crystal & symmetry & system & theory & remark & result & lab value \\
\hline
MoCoPt$_2$ & Cmcm & - & SevenNet-0 (machine-learned potential) & - & bulk elastic modulus 228 GPa & - \\
Hf2NiAu & P4mm & - & r2SCAN meta-GGA & - & density of states within about 0.2 eV of the Fermi energy 0.576 states/eV per atom; average v$_F$ 4.119 10⁵ m/s; Drude plasma energy ħω_p averaged over directions 4.131 eV; ab-plane unscreened plasma frequency 4.284 eV; ħω_p,c 3.807 eV; bulk resistivity × MFP, directional mean 13.35 10⁻¹⁶ Ω m² & - \\
CaAuAg & Imm2 & - & HSE06 hybrid DFT & - & Debye temperature from elastic constants 161.9 K & - \\
Mg4IrCu & I422 & - & HSE06 hybrid DFT & - & average volume per atom 18.2 Å^3/atom & - \\
BaIr2BP & I4mm & - & r2SCAN meta-GGA & - & electron-phonon resistivity at 300 K 33.7 uOhm cm & - \\
ScRh2PtB & P4/mmm & - & DFT-LDA & - & average volume per atom 13.6 Å^3/atom & - \\
Cs$_2$Pd$_2$PtSe$_4$ & Fmmm & +1.5% equibiaxial strain in (010), other strain components zero & MACE-MPA-0 (machine-learned potential) & - & E$_{strain}$ 1.794 meV/atom; average in-plane stress (tensile positive) 0.608 GPa & - \\
CsH2I & Pmmn & - & HSE06 hybrid DFT & - & theoretical smallest direct gap 5.488 eV & - \\
MoRh & P4/mmm & - & LAK & - & ΔE$_f$ -0.13 eV atom⁻¹ & - \\
Sc$_2$InYN$_4$ & P2/m & - & DFT-LDA & - & ΔE$_f$ -1.70 eV atom⁻¹ & - \\
Ti$_2$ZrNi$_4$Sb$_4$ & I$\bar{4}$2m & strained +1.5% in shear between [100] and [001] & HSE06 hybrid DFT & without LO-TO splitting & ω$_{max}$(Γ) 276 cm⁻¹ & - \\
La$_3$YAs$_4$ & Cmmm & - & vdW-DF2 & - & ΔE$_f$ -1.58 eV atom⁻¹ & - \\
2H-vanadium diselenide & - & - & HSE06 hybrid DFT & - & magnetization M 0.33 μB per atom & - \\
CaSr$_4$ & R$\bar{3}$m & - & r2SCAN meta-GGA & - & ρ$_{calc}$ 2.438 g/cm³; ⟨d$_{NN}$⟩ 4.047 Å; unit-cell edge length a 6.722 Å; c-axis lattice parameter 20.39 Å; average distance from the Ca site to its 8 nearest neighbors 4.077 Å & - \\
D022 NbPd$_3$ & I4/mmm & biaxial ε$_∥$ = -1.5%, (110) plane & r2SCAN meta-GGA & - & average volume per atom 15.0 Å^3/atom & unstrained NbPd3 (I4/mmm): volume = 15.01 Å³/atom (diffraction) \\
zinc silicate & I$\bar{4}$2m & +1% strain along [001], no Poisson relaxation & DFT-LDA & - & E$_{strain}$ 0.423 meV/atom; uniaxial stress (tension positive) 1.164 GPa & - \\
La$_3$In$_2$Si & P$\bar{3}$m1 & - & r2SCAN meta-GGA & - & ρ$_{calc}$ 6.457 g/cm³; ⟨d$_{NN}$⟩ 3.249 Å; unit-cell edge length a 5.433 Å; c-axis lattice parameter 6.784 Å; average distance from the Si site to its 8 nearest neighbors 3.279 Å & - \\
Nb$_2$Pt$_3$ & I4/mmm & - & PET-OMat-S (machine-learned potential) & without LO-TO splitting & ω$_{max}$(Γ) 212 cm⁻¹ & - \\
MnNiO$_2$ & Cmmm & at a pressure of 4 GPa & r2SCAN meta-GGA & - & average volume per atom 9.7 Å^3/atom & - \\
Ta$_2$WCo & Fm$\bar{3}$m & in the Ta$_2$WRu lattice & r2SCAN meta-GGA & - & density of states within about 0.2 eV of the Fermi energy 0.514 states/eV per atom; average v$_F$ 3.942 10⁵ m/s; DOS spin polarization near E$_F$ 58.56 %; maximum spin magnetic moment on a single atom 1.502 Bohr magnetons & - \\
Pd$_2$AuIn & P4/mmm & - & AM05 & doubtful & average v$_F$ 5.551 10⁵ m/s & - \\
WPd$_2$ & Immm & - & r2SCAN meta-GGA & - & ΔE$_f$ -0.04 eV atom⁻¹ & - \\
In$_2$GaAlSb$_4$ & I$\bar{4}$ & - & DFT-LDA & - & elastic stiffness coefficient c$_{33}$ 76.19 GPa; elastic stiffness coefficient c$_{44}$ 35.43 GPa; ν (Hill average) 0.271; Vickers hardness (empirical model) 4.181 GPa; polycrystalline longitudinal sound velocity 4.005 km s⁻¹; v$_t$ (polycrystal) 2.245 km s⁻¹ & - \\
WRu$_2$Si & P4/mmm & - & GGA-PBEsol & - & ΔE$_f$ -0.40 eV atom⁻¹ & - \\